DFT results

With MACE-MPA-0 (machine-learned potential), we obtain for Ga₄As₃Bi (P-43m) (remark: without LO-TO splitting) a top optical phonon of 227 cm⁻¹. With HSE06, we obtain for ScInSe2 (P63/mmc) (-2% biaxial strain in the (0001) plane) (remark: without LO-TO splitting) a top optical phonon of 315 cm⁻¹. With PET-OMAD-S (machine-learned potential), we obtain for RuAl₇ (Cmmm) (remark: without LO-TO splitting) a top optical phonon of 362 cm⁻¹. Calculations on NaRb₂TlBr₆ (R-3) with r2SCAN (remark: without LO-TO splitting) yield a top optical phonon of 163 cm⁻¹. With PBEsol, we obtain for RbAlPH (P6₃mc) ((0001) plane strained biaxially by +3%) (remark: without LO-TO splitting) a top optical phonon of 1650 cm⁻¹. Calculations on Ca2MgAsSb (Cmc21) with SevenNet-0 (machine-learned potential) (remark: without LO-TO splitting) yield a top optical phonon of 254 cm⁻¹. Calculations on YRu₂Zn₂C (P4/mmm) with PBEsol (remark: without LO-TO splitting) yield a top optical phonon of 534 cm⁻¹. With MACE-MPA-0 (machine-learned potential), we obtain for Ti6AgSn2 (P-62m) (remark: without LO-TO splitting) a top optical phonon of 207 cm⁻¹. With HSEsol, we obtain for Si₅C (P3m1) (at 6 gigapascals) (remark: without LO-TO splitting) a top optical phonon of 787 cm⁻¹. Calculations on Cd₅ZnSSe₅ (R3) ((0001) plane strained biaxially by -1%) with PBEsol (remark: without LO-TO splitting) yield a top optical phonon of 275 cm⁻¹. Calculations on ordered Cd₀.₇₅Zn₀.₂₅Te (Amm2) (+3% strain along [100], no Poisson relaxation) with bond-order (force field) (remark: without LO-TO splitting) yield a top optical phonon of 213 cm⁻¹. As measured, unstrained TaS2 (2H, P63/mmc) has a highest zone-centre phonon of 400 cm⁻¹ (Raman spectroscopy). With r²SCAN+D3(BJ), we obtain for 3R-tantalum disulphide ((0001) plane strained biaxially by -1%) (remark: without LO-TO splitting) a top optical phonon of 410 cm⁻¹.